Calculated properties

When TiZrCa$_{2}$O$_{6}$ (Fm$\bar{3}$m, No. 225) is calculated with DFT (r2SCAN), the cell volume per atom is 12.7 A^3/atom. We ran hybrid DFT (HSE06) on a (11$\bar{2}$0)-oriented surface of AgBaAs (P6$_{3}$/mmc, No. 194) (9.1-Å-thick slab) and found that its ionization energy is 3.63 eV. We ran WC on Ti$_{3}$Ag$_{2}$TeP$_{6}$O$_{24}$ (R3, No. 146) and found that its orientationally averaged effective hole mass (harmonic average) is 3.508 m0. When TaS2 (P63/mmc) is measured, the work function is 5.6 eV. We ran PBE+D3(BJ) on a two-dimensional structure of 2H-tantalum disulphide (P6$_{3}$/mmc, No. 194) (3L) and found that its work function is 5.93 eV.